- GeS2 in P3121, +1.5% biaxial strain in the (0001) plane, other dimensions held: hybrid DFT (HSE06) computed direct gap Eg,dir 3.034 eV, strain energy 2.023 meV/atom, half-trace of the in-plane stress tensor (compression negative) 0.883 GPa
- K2MgC2O6 in R-3m: revM11 computed direct gap Eg,dir 12.00 eV
- monoclinic CsH3Si in P21/m: SCAN0 computed direct gap Eg,dir 3.836 eV
- KTlSr2Br6 in R3: B3PW91 computed direct gap Eg,dir 5.643 eV
- tetragonal Mg2SeTe in I-42d, +1.5% isotropic strain within the (100) plane: HSE03 computed direct gap Eg,dir 2.999 eV
- wurtzite InP in P63mc, under +1.5% shear between [11-20] and [0001]: DD-PBE0 computed direct gap Eg,dir 1.228 eV [experiment: InP (P63mc): band gap 1.42 eV (nanostructure, 300 K, photoluminescence)]
- trigonal CdMgS3Sn in P3m1, with the lattice vectors of MgPbSnS3: HSEsol computed direct gap Eg,dir 1.696 eV
- orthorhombic HgO in Pmmn: r2SCAN0 computed direct gap Eg,dir 2.845 eV
- orthorhombic InN5Sc3Y in Imm2: DFT-PBEsol computed direct gap Eg,dir 0.608 eV
- rhombohedral Al2HgSe2 in R-3m: hybrid DFT (HSE06) computed direct gap Eg,dir 2.324 eV
- triclinic Br3CdCl3RbSb in P1, +1.6% uniaxial deformation along [100]: hybrid DFT (HSE06) computed direct gap Eg,dir 3.965 eV
- cubic Ba4STe3 in Pm-3m: r2SCAN+D3(BJ) computed direct gap Eg,dir 2.054 eV
- LiMgGaO3 in Imm2, on the lattice of LiMgInO3: ωB97X computed direct gap Eg,dir 9.075 eV
- chalcopyrite BeSiN2 in I-42d, at 2.5 GPa: DFT (r2SCAN) computed direct gap Eg,dir 4.215 eV
- monoclinic Ba2O6PbSn in C2/m, +1% uniaxial deformation along [100]: vdW-DF-cx computed direct gap Eg,dir 0.430 eV
- cubic PbS2 in Fd-3m: hybrid DFT (HSE06) computed direct gap Eg,dir 1.219 eV